| Compound | Space group | Functional | Remark | Mean atomic volume [Å³/atom] | measured |
|---|---|---|---|---|---|
| CaMgS2O8 | P-3m1 | MACE-MPA-0+D3(BJ) (machine-learned potential) | - | 12.5 | - |
| ordered Nb0.75Ta0.25 | Fmmm | PET-OMAD-S (machine-learned potential) | - | 17.6 | - |
| Ni2AuIn | Fm-3m | MACE-MPA-0 (machine-learned potential) | - | 14.8 | - |
| IrPdGe2 | Pmn21 | r2SCAN+SOC | - | 15.8 | - |
| InGa2AlAs4 | C2 | DFT (r2SCAN) | - | 24.1 | - |
| Al3GaTeSeS2 | Pm | DFT-PBEsol | doubtful | 25.8 | - |
| ScCoRhSn | Pmmm | DFT-PBEsol | - | 15.4 | - |
| Cd2Al8Sb2AsP5Se2 | Pm | DFT (r2SCAN) | - | 23.8 | - |
| Sc2V2O7 | C2/m | DFT (r2SCAN) | - | 12.7 | - |
| Al2O3 | C2/c | PET-MAD-S 1.6+D3(BJ) (machine-learned potential) | - | 11.4 | Al2O3 (R-3c): volume 8.47 Å³/atom (300 K, diffraction) |
| Zr2Ir2FeNiAl2 | P-4m2 | GAM | doubtful | 15.4 | - |
| TiAuTl | F-43m | DFT (r2SCAN) | - | 21.4 | - |
| MgPd2Ag6 | C2/m | DFT (r2SCAN) | - | 16.7 | - |
| In3Ga3P2As4 | Pm | DFT (r2SCAN) | - | 24.6 | - |
| GeSb2Se4 | R3m | rev-vdW-DF2 | - | 26.0 | - |
| Mg5Rh6Bi | Cmmm | PET-OMAD-S (machine-learned potential) | - | 15.2 | - |